Within r²SCAN, RaSc$_{2}$Os (space group R-3m) is found to have an atomic volume of 31 A^3/atom.
Within PBEsol, Sc$_{10}$Zr$_{5}$Ru$_{10}$Ag$_{9}$Si (space group I4) is found to have an atomic volume of 17 A^3/atom.
Within r²SCAN, Be2(BO3)F (space group Pbca) is found to have an atomic volume of 9 A^3/atom. Experimentally, Be2(BO3)F (C2/c) has a volume of 10.13 Å³/atom (diffraction).
Within r²SCAN, CdAl2S4 (space group Pnma) is found to have an atomic volume of 20 A^3/atom. Experimentally, CdAl2S4 (I-4) has a volume of 22.82 Å³/atom (diffraction).
Zn$_{3}$Ga$_{4}$Ge$_{6}$N$_{14}$ (space group P3) was studied in HSEsol, where its atomic volume equals 11 A^3/atom.
Within r²SCAN, B$_{6}$O$_{3}$N$_{4}$ (space group P31m) is found to have an atomic volume of 10 A^3/atom.
La$_{2}$Ni$_{3}$ (space group R-3m) was studied in r²SCAN, where its atomic volume equals 23 A^3/atom. In the lab, La2Ni3 (Cmce) shows a volume of 19.68 Å³/atom (diffraction).
Within r²SCAN, CaNi5In (space group R-3m) is found to have an atomic volume of 14 A^3/atom.
Within r²SCAN, HfNbO4 (space group P21/c, monoclinic) is found to have an atomic volume of 11 A^3/atom.
Within r2SCAN+rVV10, Rb$_{2}$Ta$_{3}$Ru$_{8}$In$_{2}$Sn$_{5}$ (space group P4/mmm) is found to have an atomic volume of 19 A^3/atom.
SrBi$_{2}$O$_{4}$ (space group C2/m) was studied in r2SCAN+rVV10, where its atomic volume equals 18 A^3/atom.
Cu3AsSe2S2 (space group C2) was studied in HSE06, where its atomic volume equals 20 A^3/atom.
ZrIr (space group P2$_{1}$/m) was studied in r²SCAN, where its atomic volume equals 18 A^3/atom. Measurements on ZrIr (Pm-3m) find a volume of 18.26 Å³/atom (diffraction).
ZnGa$_{2}$SnN$_{4}$ (space group Cmc2$_{1}$) was studied in r²SCAN, where its atomic volume equals 12 A^3/atom.
Within r²SCAN, Pd$_{2}$Ta$_{5}$N$_{4}$ (space group P6$_{3}$/mmc) (spin polarisation off) is found to have an atomic volume of 12 A^3/atom.
Within HSE06+D3, Cu$_{2}$AuPS$_{4}$ (space group I-42m) is found to have an atomic volume of 18 A^3/atom.
Ir$_{5}$Sn$_{7}$ (space group I4mm) was studied in r²SCAN, where its atomic volume equals 20 A^3/atom.
Within r²SCAN, LiZnBeAlS$_{4}$ (space group Pc) is found to have an atomic volume of 18 A^3/atom.
Within PBEsol, KSiTe$_{2}$ (space group P-42$_{1}$c) is found to have an atomic volume of 36 A^3/atom.
LiMg$_{26}$Se$_{26}$I (space group F-43m) was studied in HSEsol, where its atomic volume equals 26 A^3/atom.
Pt$_{2}$ZnAl (space group I4/mmm) was studied in r2SCAN+rVV10, where its atomic volume equals 14 A^3/atom.
Within r²SCAN, YWN$_{3}$ (space group R-3c) (spin polarisation off) is found to have an atomic volume of 12 A^3/atom.
Within r²SCAN, Zr$_{6}$Pt$_{7}$Ga$_{16}$ (space group Fm-3m) is found to have an atomic volume of 17 A^3/atom.
Within r²SCAN, HfRh (space group Cmcm) is found to have an atomic volume of 18 A^3/atom. Experimentally, HfRh (Pm-3m) has a volume of 16.80 Å³/atom (diffraction).